MnV2S4 in P-1, on the lattice of MnCr2S4 / PBEsol+DMFT / theoretical electronic band gap 0.00 eV
cubic CrIr₃ in Pm3̄m, #221 / hybrid DFT (HSE06) (remark: doubtful) / net spin moment 0.33 μB per atom
cubic Pd₃Si in Pm3̄m, #221 / hybrid DFT (HSE06) / elastic stiffness constant C44 84.72 GPa / Poisson's ratio (Hill) 0.339 / polycrystalline longitudinal elastic wave velocity vl 5.302 km s⁻¹ / aggregate shear-wave velocity VS 2.615 km s⁻¹ / Debye temperature derived from elastic moduli 361.8 K
monoclinic AsIn₄NP₂ in Pm, #6 / GFN1-xTB (tight binding) / volume 24.3 Å^3/atom
tetragonal SiTi₂ in I4/mcm, #140 / DFT (r2SCAN) / ρ_calc 4.443 g/cm^3 / avg. NN distance rNN 2.573 Å / a-axis length 6.134 Å / lattice parameter c 4.920 Å / smallest separation between any titanium atom and another atom 2.629 Å
tetragonal barium triselenide in P4̄2₁m, #113 / PBEsol+D3 / theoretical smallest valence-to-conduction band gap at the same k-point 0.991 eV [experiment: smallest direct gap = 1.7 eV (powder, optical absorption edge)]
monoclinic InSe₄Ta in P2/c, #13 / DFT-LDA (remark: doubtful: it includes the strain energy of another functional's geometry) / formation energy from the elements -0.50 eV atom⁻¹
tetragonal GeMg₂N₄Sn in I4̄, #82 / hybrid DFT (HSE06) / volume 12.7 Å^3/atom
tetragonal diplatinum silicide, (100) plane strained biaxially by +2.4%, remaining dimensions unchanged / DFT (PBEsol) (remark: without LO-TO splitting) / highest phonon wavenumber at q = 0 (without LO–TO splitting) 303 cm^-1
GeSi9C2 in Pmm2 / rev-vdW-DF2 / density of states N(E) averaged over approximately EF ± 0.4 eV 0.050 states/eV per atom
monoclinic Cl₄La₄SSe₃ in Pm, #6, (001) plane strained biaxially by +2.4% / DFT (PBEsol) (remark: doubtful) / mean clamped-ion dielectric constant 7.004 / long-wavelength index of refraction (isotropic average) 2.647
Mg3BN3 in P4/mmm, -3% biaxial strain in the (001) plane, other dimensions held / PET-MAD-S 1.6 (machine-learned potential) / E(ε) − E(0) 19.76 meV/atom / mean in-plane stress (negative in compression) -10.64 GPa
Cd5SSeTe3 in R3m, +0.8% uniaxial strain along [0001] / DFT (PBEsol) / E(ε) − E(0) 0.344 meV/atom / uniaxial stress σ (positive in tension) 0.448 GPa
rhombohedral Al₆O₁₂W in R3̄, #148, at p = 2 GPa / DFT (r2SCAN) / theoretical smallest valence-to-conduction band gap at the same k-point 3.675 eV
orthorhombic Ba₂O₃Zn in Immm, #71 / HSE06+BSE / lowest direct exciton binding energy 0.547 eV / index of refraction at 589 nm (excitons included) 2.222
Ga2AlAs3 in C222 / GFN1-xTB (tight binding) / Debye temperature derived from elastic moduli 287.7 K
hexagonal ordered Mg₀.₅Zn₁.₅Pt in P6/mmm, #191 / DFT-LDA / volume 15.4 Å^3/atom
tetragonal AlCl₅Cs₂ in I4mm, #107 / DD-r2SCANH / theoretical electronic band gap 7.87 eV
tetragonal GeMo₂ in P4/nmm, #129, at the lattice parameters of Ti₂Ge / DFT (r2SCAN) / avg. NN distance rNN 2.624 Å / avg. 1NN shell distance (Mo site) 2.677 Å
orthorhombic Al₄CoCuTi₄ in Amm2, #38 / DFT (r2SCAN) / formation energy from the elements -0.39 eV atom⁻¹
orthorhombic GaMgRu in Pmmm, #47, (100) plane strained biaxially by +0.8% / vdW-DF-C09 / theoretical electronic band gap 0.00 eV
tetragonal gadolinium sulfofluoride in P4/nmm, #129 / vdW-DF2 / largest local spin magnetic moment μ_spin 6.748 μB
monoclinic K₃SSc₃Se₂Te₃ in Cm, #8 / DFT-LDA / volume 26.3 Å^3/atom
orthorhombic La₃O₇Ta in C222₁, #20 / SevenNet-l3i5 (machine-learned potential) / lowest ω_opt(Γ) (< 0 if imaginary) 61.47 cm^-1
rhombohedral Pb₄S₄SeZn in R3m, #160 / DFT-LDA / formation energy from the elements -0.46 eV atom⁻¹
monoclinic Hf₃Pt₂Ru₂Sb₄Ti in C2, #5 / DFT (PBEsol) / formation energy from the elements -0.80 eV atom⁻¹
trigonal PbSiSn₂ in P3m1, #156, at p = 3 GPa / DFT-LDA / theoretical electronic band gap 0.00 eV
ScInSe3 in P21/m / WC / electron band mass 0.20 m_e
Ca3Sc2O7 in I4/mmm / r2SCAN+rVV10 / theoretical electronic band gap 0.00 eV
WO3 in P-421m, -1.5% biaxial strain in the (100) plane / TM / volume 13.8 Å^3/atom [experiment: unstrained WO3 (P21/c): volume = 13.24 Å³/atom (diffraction)]
tetragonal Cs₂F₅OTa in I4mm, #107 / r2SCAN+D3(BJ)-ATM / volume 21.3 Å^3/atom
monoclinic Mg₃SeTe₃Zn in Cm, #8 / hybrid DFT (HSE06) / volume 30.7 Å^3/atom